First-principles data

Task: estimate the DFT-r2SCAN result for Lu2SnN [R-3m].
Answer: resistivity at 300 K 22.2 μΩ cm

Task: estimate the DFT-PBEsol result for Zn3SSe2 [I-4m2] (+0.8% biaxial strain in the (001) plane).
Answer: energy relative to the unstrained cell 0.442 meV/atom and mean in-plane stress, positive in tension 0.652 GPa

Q: What does DFT-PBEsol give for W4C3 [Cmmm] (in the unit cell of V4C3)?
A: The electron-phonon coupling constant λ is 0.703 and the electrons' mean free path at 300 K is 4.522 nm.

Task: estimate the DFT-r2SCAN result for POBr [P4/nmm].
Answer: calculated band gap 1.00 eV

Q: What does r²SCAN+SOC give for LaScCu2 [P4/mmm] (in the unit cell of LaScZn2)?
A: The density of states within about 0.2 eV of the Fermi level is 0.861 states/eV per atom and the mean Fermi velocity is 3.872 10⁵ m/s.

Task: estimate the rVV10 result for VS2 (vanadium disulfide) [R-3m] (+1.6% biaxial strain in (0001), no Poisson relaxation).
Answer: magnetic moment 0.21 μB/atom

Task: estimate the DFT-r2SCAN result for La4Rh4AgAu [C2/m].
Answer: bulk modulus 83 GPa

Q: What does DFT-r2SCAN give for Cu2AuSn2 [P3m1]?
A: The resistivity times mean free path, ρλ (along c) is 12.80 10⁻¹⁶ Ω m².

Task: estimate the PET-OMat-S+D3(BJ) (machine-learned potential) result for β-MoSi2 [P6222] (-1.2% biaxial strain in the (10-10) plane) (remark: without LO-TO splitting).
Answer: highest zone-center phonon 454 cm-1
As measured, unstrained MoSi2 (I4/mmm) has a highest zone-centre phonon of 440 cm⁻¹ (Raman scattering).

Task: estimate the DFT-r2SCAN result for Zn2Sc3InO8 [R-3m].
Answer: volume 12.1 Å³/atom

Q: What does rVV10 give for solid hydrogen peroxide (HO) (+2.4% biaxial strain in (110), no Poisson relaxation)?
A: The energy relative to the unstrained cell is 1.504 meV/atom and the mean in-plane stress, positive in tension is 1.204 GPa.

Q: What does DFT (LDA) give for Y4SeS3Te2 [C2] (remark: doubtful: it includes the strain energy of another functional's geometry)?
A: The formation energy is -1.90 eV/atom.

Task: estimate the DFT-r2SCAN result for Rh2Ru [Immm] (remark: without LO-TO splitting).
Answer: highest zone-center phonon 221 cm-1

Task: estimate the evGW0@r²SCAN result for tetradymite (Bi2Te2S) [R-3m] (shear strain of +2.25% between the [1-100] and [0001] directions).
Answer: calculated band gap 0.74 eV
In experiments on unstrained Bi2Te2S (R-3m), the band gap is 0.22 eV (polycrystal, from the Seebeck coefficient against temperature).

Q: What does DFT (LDA) give for Ag2In [R3m] (remark: doubtful)?
A: The mean Fermi velocity is 9.959 10⁵ m/s.

Task: estimate the DFT-r2SCAN result for Ga3AlAs2N2 [Cmm2].
Answer: density 5.292 g/cm³, mean distance to the nearest neighbour 2.103 Å, lattice constant a 7.141 Å, lattice constant b 7.207 Å, lattice constant c 5.048 Å and mean distance from the N site to its 4 nearest neighbours 2.048 Å